First-principles data

Task: estimate the r2SCAN result for orthorhombic Bi4Ba2Rb2O11 (Pmm2).
Answer: average volume per atom 16.9 A^3/atom

In experiments on Ga2MgSe4 (I-4), the band gap is 2.96 eV (defect chalcopyrite-like, tetragonal, powder, 300 K, UV-Vis-NIR diffuse reflectance).
Task: estimate the HSE06+D3 result for defect chalcopyrite Ga2MgSe4.
Answer: computed VBM–CBM gap 3.06 eV

Task: estimate the r²SCAN+rVV10 result for monoclinic SbAsS3 (P21/c).
Answer: ΔHf -0.23 eV atom⁻¹

Task: estimate the DD-r²SCANH with spin-orbit coupling result for tetragonal SrLiN (P42/mmc).
Answer: computed VBM–CBM gap 1.59 eV

Q: What does r2SCAN give for orthorhombic NbBiK2O6 (Amm2)?
A: The ΔHf is -1.99 eV atom⁻¹.

Task: estimate the r²SCAN+U result for tetragonal Ni2Tl7F11 (I4/mmm).
Answer: volumetric mass density 7.93 g/cm³ and decomposition energy (negative if stable) 23 meV atom⁻¹

Q: What does PET-MAD give for orthorhombic Nb3B4 (Immm) (temperature: 1600)?
A: The linear thermal expansivity α averaged over 300–1600 K in MD with a foundation potential is 8.4 ppm/°C and the α_max − α_min among the a, b and c axes (300 K to 1600 K, uMLIP-MD) is 3.2 ppm/°C.

When KF (rocksalt, Fm-3m) is measured, the band gap is 10.7 eV.
Task: estimate the HSE06 result for CsCl-type KF.
Answer: computed Eg (direct) 8.95 eV

Task: estimate the r2SCAN result for orthorhombic AlMnIr2 (Cmcm).
Answer: average volume per atom 13.7 A^3/atom

Q: What does r²SCAN+U+rVV10 give for triclinic Mn6Ge11O28 (P-1) (remark: the magnetic order is undecided)?
A: The net spin moment is 0.22 μ_B/atom.

Task: estimate the r²SCAN+rVV10 result for K2Sc2GeS5 (R3m).
Answer: volumetric mass density 2.99 g/cm³, decomposition energy (negative if stable) 44 meV atom⁻¹ and E_coh 4.64 eV atom⁻¹

Q: What does PBE give for Rb2MgZnP2 (Pmmn)?
A: The average volume per atom is 28.8 A^3/atom.

Task: estimate the r2SCAN result for tetragonal Ga2AuCuCa (P4/nmm).
Answer: ΔHf -0.48 eV atom⁻¹

Q: What does HSE06 give for tetragonal ordered Cs0.5Li1.5CdSe2 (I-4m2)?
A: The computed VBM–CBM gap is 2.66 eV.

Q: What does HSE06 give for rhombohedral MgNaI3 (R-3)?
A: The computed Eg (direct) is 4.37 eV.

Q: What does r2SCAN give for orthorhombic Pt2Pd3La (Cmmm)?
A: The B is 162 GPa, the modulus of rigidity is 59 GPa and the E is 158 GPa.

Task: estimate the r2SCAN result for Co2Se3S (R-3).
Answer: ΔHf -0.33 eV atom⁻¹

Task: estimate the r2SCAN result for hexagonal FeMn3Zr2 (P63/mmc).
Answer: volumetric mass density 6.93 g/cm³, decomposition energy (negative if stable) 66 meV atom⁻¹, E_coh 4.40 eV atom⁻¹ and density of states at the Fermi level 0.69 per eV per atom

Q: What does r2SCAN give for LiSr3Fe2N3 (Cccm)?
A: The computed VBM–CBM gap is 0.27 eV.

Task: estimate the PBE result for orthorhombic PtNi5Ti2 (Cmcm).
Answer: ΔHf -0.57 eV atom⁻¹

In the lab, BaTeO3 (P21/m) shows a smallest direct gap of 3.8 eV (powder, diffuse reflectance).
Task: estimate the HSE06 result for monoclinic BaTeO3 (P21/m).
Answer: computed Eg (direct) 3.91 eV

Q: What does PBE give for Al4Si4C7 (P-3m1)?
A: The ΔHf is -0.07 eV atom⁻¹.

Q: What does PBE+MBD-FI give for monoclinic HgCH4 (P21/m) (scheme: MBD-FI, parts: molecules)?
A: The equilibrium volume V0 calculated with PBE+MBD-FI is 13.44 A^3/atom and the crystal lattice energy at the PBE+MBD-FI level is 35.6 kJ mol⁻¹.

Task: estimate the LDA result for monoclinic TlP6Cl (Pc).
Answer: average volume per atom 21.2 A^3/atom